DFT results

| compound | symmetry | functional | remark | formation enthalpy [eV per atom] | measured |
|---|---|---|---|---|---|
| RbCdSbBr6 | P312 | rSCAN | doubtful: it includes the strain energy of another functional's geometry | -1.21 | - |
| triclinic Ti2Pt2Se3STe4 | P1 | MACE-MPA-0 (machine-learned potential) | doubtful: it includes the strain energy of another functional's geometry | -0.66 | - |
| monoclinic MnWB4 | P21/m | r²SCAN | - | -0.26 | - |
| monoclinic Cu2ZnSiS2Se2 | C2 | PBEsol | - | -0.48 | - |
| C14N2H6SeS | P1 | optB88-vdW | doubtful: it includes the strain energy of another functional's geometry | 0.05 | - |
| monoclinic YSc2Al3N6 | P2/m | PET-MAD-S 1.6 (machine-learned potential) | - | -1.54 | - |
| tetragonal Mg4AgGa5 | P4/mmm | SevenNet-0 (machine-learned potential) | - | -0.11 | - |
| orthorhombic Hf3Ni2Zn9 | Immm | r²SCAN | - | -0.26 | - |
| orthorhombic YNiAl3 | Pnma | r²SCAN | - | -0.64 | formation enthalpy = -299 kJ/mol, or -0.6198 eV/atom (high-temperature direct synthesis calorimetry) |
| orthorhombic YAl | Cmcm | PBEsol | - | -0.42 | - |
| Ti4AlC2S | P-6m2 | PBEsol | - | -1.08 | - |
| IrSbP | P21/c | SCAN | doubtful: it includes the strain energy of another functional's geometry | -0.65 | - |
| SrMgHfZrSb4 | P-1 | PBEsol | - | -0.56 | - |
| tetragonal TiNiAg | I4mm | MACE-MPA-0 (machine-learned potential) | - | -0.15 | - |
| monoclinic Ca2Mg10AlIn2Ga | C2 | r²SCAN | - | -0.16 | - |
| cubic Ca3AlO | Pm-3m | HSE06 | - | -1.27 | - |